compound & symmetry & case & method & ionization potential [eV] & experiment \\
\hline
SrTe & - & (110)-oriented slab, ca. 9 Å thick & LDA & 4.23 & - \\
GeSe & - & S at the Se position in a sheet, 1 out of 18 & PBE & 4.52 & - \\
CsTlP2S6 & Imm2 & (100) surface, 14.2 Å film & PBE & 5.49 & - \\
orthorhombic Ta₃N₅(001) surface & - & film 15.4 angstroms in thickness & BLYP & 4.52 & Ta3N5 (orthorhombic, Cmcm): ionisation energy 6.2 eV (nanostructure, UPS) \\
ordered Sc₀.₅In₀.₅N(110) surface & No. 123 & film 9.1 angstroms in thickness & PBEsol & 3.86 & - \\
LiScO₂(001) surface & No. 92 & film 8.2 angstroms in thickness & r2SCAN & 5.24 & - \\
SrH₂ & - & (001)-oriented slab, around 14 angstroms thick, outermost hydrogen swapped out for fluorine & r²SCAN+D4 & 4.31 & - \\
wurtzite CuCl & P63mc & (10-10) surface, 13.2 Å film & vdW-DF & 5.53 & - \\
Na₂BrF(110) surface & No. 123 & film 11.2 angstroms in thickness & rSCAN & 6.95 & - \\
rock-salt RbF(001) surface & - & film 11.5 angstroms in thickness & PBE & 5.66 & - \\
ordered Mg₀.₅Zn₀.₅Cl₂ & - & Cu at the Zn position in a sheet, 16.7% Cu-doped & HSE06+D3(BJ) & 8.63 & - \\
InN & - & (10-10) film, about 12 Å thick & PBEsol & 5.20 & - \\
ZnSe(110) surface & - & film 8.1 angstroms in thickness & AM05 & 5.82 & ionisation energy 6.82 eV ((110) face) \\
pyrite-type OsS₂(001) surface & No. 205 & film 8.5 angstroms in thickness & PBE & 4.85 & - \\
strontiofluorite (SrF₂) & - & (111) surface plane, film 6.8 angstroms in thickness & rev-vdW-DF2 & 7.83 & SrF2 (Fm-3m): ionisation energy 10.96 eV (printed as work function, counted from valence band top) \\
ordered Sc₀.₅Al₀.₅N(110) surface & No. 123 & film 4.3 angstroms in thickness & PBEsol & 3.55 & - \\